DFT results

Compound	Space group	experiment	Theory	Volume [Å³ per atom]
Ta2Te3	C2/m	volume = 25.83 Å³/atom (diffraction)	r2SCAN+D4	26.8
orthorhombic La2InTe	Cmcm, orthorhombic	-	r²SCAN	33.9
tetragonal ZnSiBi2	P-4m2, tetragonal	-	r2SCAN+rVV10	30.1
hexagonal CaLaAgF6	P-6, hexagonal	-	r²SCAN	13.7
monoclinic Ca8Mn3N8	C2/m, monoclinic	-	r²SCAN	16.1
Cs2NaSbCl6 double perovskite	Fm-3m	-	r2SCAN+rVV10	30.4
tetragonal BeZnSi2As4	I-42m, tetragonal	-	HSE	20.1
hexagonal Ga4Se3S	P63mc, hexagonal	-	r2SCAN+rVV10	23.8
orthorhombic SrSnS3	Pnma, orthorhombic	-	HSE06+D3	21.6
cubic Pa3Te	Pm-3m, cubic	-	r²SCAN	23.9
monoclinic titanium trisulfide (TiS3)	P21/m, monoclinic	volume = 18.12 Å³/atom (293 K, diffraction)	rev-vdW-DF2	18.4
orthorhombic Hg2CdSe2S	Imm2, orthorhombic	-	r2SCAN+rVV10	27.6
Cu2ZnGeTe2Se2	C2	-	r2SCAN+rVV10	24.0
orthorhombic Ti3MoC3	Cmcm, orthorhombic	-	r²SCAN	11.2
orthorhombic Cu3W2O9	Pnma, orthorhombic	-	r2SCAN+U	14.0
rucklidgeite (PbBi2Te4)	-	-	vdW-DF-cx	33.7
orthorhombic LiTlSnO4	Pmc21, orthorhombic	-	HSE	12.6
Sm2MgSe4	Fd-3m	-	r²SCAN	29.4
calcite-type scandium borate	-	volume = 9.93 Å³/atom (diffraction)	r2SCAN0	9.9
cubic zinc polonide (ZnPo)	F-43m, cubic	volume = 31.39 Å³/atom (diffraction)	r2SCAN+rVV10	31.1
monoclinic Ca2GdRuO6	P21/c, monoclinic	-	r²SCAN	12.9
orthorhombic Pb7Zr3O20	Cmmm, orthorhombic	-	r²SCAN	13.8
rhombohedral Li3F2	R-3m, rhombohedral	-	r2SCAN+rVV10	10.2
orthorhombic Cd3ZnO4	Pmn21, orthorhombic	-	r²SCAN	15.0